With the learned potential PET-MAD (on structures that it relaxed and DFT didn't), we obtain for rock-salt NaCl [Fm-3m] (ion: Na, by: vacancy) an activation energy for Na vacancy hopping (machine-learned force field) of 0.51 eV and a ML-potential V_Na diffusion barrier E_mig for transport in all three directions of 0.51 eV.

With HSE06 hybrid DFT, we obtain for Au2As2O7 [Imm2] a calculated minimum direct band gap of 2.26 eV.

With r2SCAN meta-GGA, we obtain for Na3AlTi2O6 [C2/m] (no spin) a crystal density of 3.88 g/cm^3, a cohesion energy of 5.44 eV atom⁻¹ and a N(E_F) of 0.167 per eV per atom.

Calculations on Ga₁₂CoU₄ [No. 229] with r2SCAN meta-GGA yield a net magnetization of 0.00 Bohr magnetons per atom.

With GGA-PBE, we obtain for antiperovskite RhFe₃N [No. 221] a volume of 11.3 Å3/atom.

With r²SCAN+rVV10, we obtain for GaAuZn₂Te₄ [No. 112] a net magnetization of 0.00 Bohr magnetons per atom.

Calculations on PrCuO2 [R-3m] with r2SCAN meta-GGA yield a volume of 17.6 Å3/atom. Measurements on it find a volume of 17.34 Å³/atom (diffraction).

With r2SCAN meta-GGA, we obtain for InMgSc [No. 156] (ISPIN = 1) a bulk modulus B of 60 GPa.

With r2SCAN meta-GGA, we obtain for YNa₂SbS₄ [No. 10] a crystal density of 3.50 g/cm^3 and an E_compound − E_competing phases of 28 meV atom⁻¹.

Calculations on marcasite-type FeP2 [Pnnm] with GGA-PBE yield a calculated E_g of 0.42 eV. Experimentally, it has a band gap of 0.4 eV (C18).

With r²SCAN+U, we obtain for MoAlBeO₄ [No. 62] a maximum atomic magnetic moment μ_max of 1.76 μB, a saturation magnetization of 0.00 T and an energetic preference for ferromagnetism over the lowest-lying alternative ordering of -16 meV per magnetic atom.

With HSE06 hybrid DFT, we obtain for MnLi₂O₂ [No. 71] a calculated minimum direct band gap of 2.43 eV.